1. Fe3 Ga4(001) slab (C2/m, #12): r2SCAN surface energy 1.51 J m-2
2. TiNi (Imma): r2SCAN mass density 6.46 g/cm3, cohesive energy (E_coh) 4.98 eV per atom, electronic DOS g(EF) 0.911 per eV per atom [measured: TiNi (high-temperature phase, Pm-3m): density = 6.45 g/cm³ (Nitinol, near-equiatomic)]
3. stannite-type Cu₂ZnSnS₄: r²SCANh average volume per atom 19.8 A^3/atom [measured: Cu2ZnSnS4 (I-4): volume = 20.02 Å³/atom (293 K, diffraction)]
4. LiTaB3 (R-3m): r²SCAN+rVV10 mass density 7.13 g/cm3, formation energy ΔEcp relative to the most competing phases 24 meV/atom, cohesive energy (E_coh) 6.34 eV per atom, electronic DOS g(EF) 0.21 per eV per atom